First-principles data

Compound  Space group  Case  Functional  Remark  Calculated smallest valence-to-conduction band gap at the same k-point [eV]  measured
HfTiO4  Pmmn, orthorhombic  at 8 GPa  DFT (PBE)  -  2.326  -
Sn4S3Se  Imm2, orthorhombic  -3% uniaxial strain along [100]  DFT (LDA)  doubtful: the gap is so narrow that the bands may be crossed or inverted  0.219  SnS0.75Se0.25 (alloy, orthorhombic, Pnma): smallest direct gap = 1.2 eV (film, UV-Vis transmission)
Ce2SnPbO6  R3, rhombohedral  +3% biaxial strain in the (0001) plane  hybrid DFT (HSE06)  -  2.729  -
AlH3  R-3c  -0.75% biaxial strain in the (10-10) plane  DFT (PBEsol)  -  2.651  unstrained AlH3 (R-3c): optical gap = 3.72 eV (powder, UV-vis diffuse reflectance absorption edge)